First-principles data

DFT-PBE gives Cs6Ba3FeSb4 (cesium barium iron antimonide) (P63/mmc) a cell parameter a of 11.15 Å and a c of 11.66 Å.
DFT (r2SCAN) predicts that Sc2AlN3 (scandium aluminum nitride) (Immm) (biaxially strained by -0.5% in the (001) plane) has a directionally averaged hole effective mass (harmonic mean) of 0.399 m_0, an energy relative to the unstrained structure of 0.851 meV per atom and an average in-plane stress (tensile positive) of -2.643 GPa.
optB88-vdW gives bcc Fe (Im-3m) a magnetic moment per atom of 2.1 μB per atom. In the lab, it shows a saturation moment per atom of 2.22 μB (ground state).
EAM (force field) gives the Fe-Co-Pd compound Fe3Co2Pd2 (R3m) (remark: without LO-TO splitting) a top zone-centre optical mode of 271 cm-1.
EAM (force field) predicts that the Fe-Ni compound FeNi (Pm-3m) (in the FePd lattice) (remark: without LO-TO splitting) has a top zone-centre optical mode of 200 cm-1.
PBE+U predicts that NaSnVO4 (sodium tin vanadium oxide) (Pmc21) has a largest on-site spin moment of 1.880 μ_B.
DFT-PBE predicts that TiMnGe (titanium manganese germanide) (Ima2) has a magnetic moment per atom of 0.4 μB per atom.
DFT (r2SCAN) predicts that HfTi4N5 (hafnium titanium nitride) (I4/m) (ε_[001] = +2%, uniaxial) has a mean transverse strain ε_trans of -0.334 %.
DFT-PBEsol predicts that the Ru-Ni compound Ru2Ni (C2/m) (biaxially strained by -1.5% in the (001) plane) has a density of electronic states g(E) within roughly 0.2 eV on either side of the Fermi level of 1.160 states/eV per atom, an energy relative to the unstrained structure of 9.125 meV per atom and an average in-plane stress (tensile positive) of -7.855 GPa.
DFT-PBEsol gives the Fe-Pt-Ni compound FePt3Ni2 (Pmmm) (remark: doubtful: the average over energy may be far from the value at the Fermi level itself, and can even change the other way) a density of electronic states g(E) within roughly 0.4 eV on either side of the Fermi level of 1.236 states/eV per atom and a spin polarization near the Fermi level of -40.71 %.
DFT-PBE predicts that CuNb2MoCo8 (P-4m2) (on the lattice of TiNb2MoCo8) has an avg. NN distance r_NN of 2.481 Å and a Cu-site bond length averaged over the 16 nearest neighbours of 2.793 Å.
WC gives In2GaAl2P5 (R3m) a directionally averaged hole effective mass (harmonic mean) of 0.255 m_0.
DFT-PBEsol predicts that Hf2Zr3S10 (hafnium zirconium sulfide) (I4/mmm) has a ρ of 5.378 g/cm^3, an avg. NN distance r_NN of 2.667 Å, a cell parameter a of 4.363 Å, a c of 30.86 Å and a S-site bond length averaged over the 4 nearest neighbours of 2.672 Å.
DFT-PBE gives Co3Ni5Ge2Si2 (P3m1) (on the lattice of Pt3Ni5Ge2Si2) a density of electronic states g(E) within roughly 0.4 eV on either side of the Fermi level of 0.819 states/eV per atom.
SevenNet-l3i5 (machine-learned potential) predicts that cobalt(II) fluoride (P42/mnm) (+1.6% biaxial strain in (001), no Poisson relaxation) has an energy relative to the unstrained structure of 3.543 meV per atom and an average in-plane stress (tensile positive) of 2.787 GPa.
HSE06@PBE predicts that YTaO4 (P21) (+1% biaxial strain in the (001) plane) has a calculated lowest direct bandgap of 5.155 eV. In the lab, unstrained YTaO4 (C2/c) shows a band gap of 5.0 eV (transmittance).
PET-MAD-S 1.6 (machine-learned potential) gives Hg7 Mg1 S6 Se2 (P3m1) an elastic modulus C44 of 11.51 GPa, a Voigt-Reuss-Hill Poisson ratio ν_VRH of 0.380, a polycrystalline longitudinal sound velocity of 3.183 km s⁻¹, a transverse sound velocity v_t of the polycrystalline aggregate of 1.401 km s⁻¹ and a Debye temperature Θ_D from the average sound velocity of 157.8 K.
LAK gives a sheet of MoSe2 (+1% biaxial strain in its plane) (remark: without LO-TO splitting) a top zone-centre optical mode of 345 cm-1.
r2SCAN+rVV10 gives α-cadmium sulfate a G_H of 31.42 GPa and a modulus of elasticity (Hill average) of 83.35 GPa.
PET-OMAD-S (machine-learned potential) gives Cd4HgS5 (cadmium mercury sulfide) (P3m1) (P3m1 chemical order, 10% hetero-pairs) a relative energy vs. the P3m1 ordering with 20% heteroatomic pairs of -0.575 meV per atom.
DFT (r2SCAN) gives Pb4 S5 Sb2 Te2 (R-3m) (remark: doubtful: it includes the strain energy of another functional's geometry) a formation enthalpy of -0.5 eV atom⁻¹.
DFT-PBEsol predicts that Ge1 O6 Si2 (C2) (biaxially strained by +3% in the (001) plane) has a cell parameter a of 8.930 Å, a b of 5.074 Å, a c of 5.456 Å, a ρ of 3.020 g/cm^3, an avg. NN distance r_NN of 1.640 Å and a distance from oxygen to the closest atom in its first coordination shell of 1.623 Å.
DFT-PBEsol predicts that CdSc2O4 (cadmium scandium oxide) (Fd-3m) has an atomic volume of 13 A^3/atom.
DFT-PBEsol predicts that titanium trialuminide (C2/m) has a density of electronic states g(E) within roughly 0.2 eV on either side of the Fermi level of 0.541 states/eV per atom.